KBiV2O7 [Pmc21] / PBE+U / magnetic moment per atom 0.00 μ_B/atom
face-centered cubic Rh / LDA / C44 227.7 GPa / VRH Poisson's ratio 0.259 / speed of sound (longitudinal, polycrystalline) 6.652 km/s / polycrystalline shear wave velocity 3.792 km/s / Debye temperature ΘD from the average sound velocity 529.9 K; vs experimental value: C44 = 184 GPa (single crystal), Poisson's ratio = 0.26 (fcc, 293 K), longitudinal speed of sound = 6190 m/s, or 6.19 km/s, transverse speed of sound = 3470 m/s, Debye temperature = 478 K (from the low-temperature heat capacity, on a sample of 99.98% purity)
Cs2CuBiF6 [P4/mmm] / GGA-PBEsol / C44 11.75 GPa / VRH Poisson's ratio 0.287 / speed of sound (longitudinal, polycrystalline) 3.063 km/s / polycrystalline shear wave velocity 1.673 km/s / Debye temperature ΘD from the average sound velocity 204.8 K
ordered Mg0.25Cd0.25Zn0.5S [P3m1], uniaxial strain ε = -1% along [0001] / GGA-PBE / average strain perpendicular to the loading direction 0.284 %
monoclinic WO3 [P21/c] / GGA-PBE / shortest interatomic distance involving W 1.786 Å
CsCl-type HfOs, under biaxial strain of +2% in the (111) plane / r²SCAN / theoretical energy gap 0.00 eV
PdBrCl [Cc], +2% uniaxial strain along [100] / HSE06@PBE / theoretical energy gap 1.99 eV
Sc2BiO4Br [P4/mmm] / MACE-MPA-0 (machine-learned potential) / softest optical mode frequency at q = 0 (negative if unstable) 27.78 cm^-1
BaSc2ZrO6 [P4/mmm] / PW91 (remark: doubtful) / mh* (harmonic average over directions) 0.923 m0
ordered Hf0.25Zr0.25Ti0.5N [Cmme] / MACE-MPA-0 (machine-learned potential) / G_VRH 130.4 GPa / aggregate Young's modulus Y (VRH) 334.7 GPa / largest normal-mode wavenumber at the simulation cell's Brillouin-zone center 593.1 cm^-1 / energy per atom referenced to the I-4m2 atomic arrangement -8.588 meV atom⁻¹ / VRH Poisson's ratio 0.284 / speed of sound (longitudinal, polycrystalline) 7.323 km/s
Na2Nb2O3Se3 [R3] / MACE-MPA-0 (machine-learned potential) / formation energy from the elements -1.50 eV per atom
ZnSiN2 [R3m], -1.5% biaxial strain in the (10-10) plane / r²SCAN+rVV10 / strain energy per atom 5.790 meV atom⁻¹ / ⟨σ∥⟩ (tension positive) -6.063 GPa
chalcostibite CuSbS2 [Pnma], under biaxial strain of +1.6% in the (001) plane / MACE-MPA-0+D3(BJ) (machine-learned potential) / strain energy per atom 2.501 meV atom⁻¹ / ⟨σ∥⟩ (tension positive) 1.224 GPa
barium monoferrite (BaFe2S4) [I4/m], +0.8% biaxial strain in the (001) plane / r²SCAN+rVV10 / theoretical direct gap Eg,dir 1.511 eV
KNaHI [P4mm] / r²SCAN / atomic volume 31.9 Å3/atom
Ge9Si7 [Pm] / Tersoff (force field) / atomic volume 21.4 Å3/atom
SnPbZr2O6 [Pmm2] / GGA-PBEsol (remark: doubtful: it includes the strain energy of another functional's geometry) / formation energy from the elements -2.52 eV per atom
Al8Se5S3 [Pm], +2.4% biaxial strain in the (001) plane, other dimensions held / HSE06@PBE / theoretical energy gap 1.82 eV
zinc-blende BP [F-43m] / PET-MAD-S 1.6 (machine-learned potential) / atomic volume 11.7 Å3/atom; vs experimental value: volume = 11.77 Å³/atom (diffraction)
PbFCl-type BaFI, -2.25% strain along the [110] axis, no transverse cell relaxation / GGA-PBE / me* 0.51 m0
ZnGeN2 [R3m] / PBE+D3 / softest optical mode frequency at q = 0 (negative if unstable) 114.5 cm^-1
NiAs-type MnSe, under biaxial strain of -2% in the (0001) plane / PET-OMat-S (machine-learned potential) (remark: without LO-TO splitting) / highest-frequency Γ mode without LO–TO splitting 192 cm^-1
ordered Ge0.25Si0.75O2 [C2/m] / PET-OMAD-S (machine-learned potential) / atomic volume 8.2 Å3/atom
ordered In0.75Ga0.25P0.75Sb0.25 [Pm] / GGA-PBEsol / formation energy from the elements -0.15 eV per atom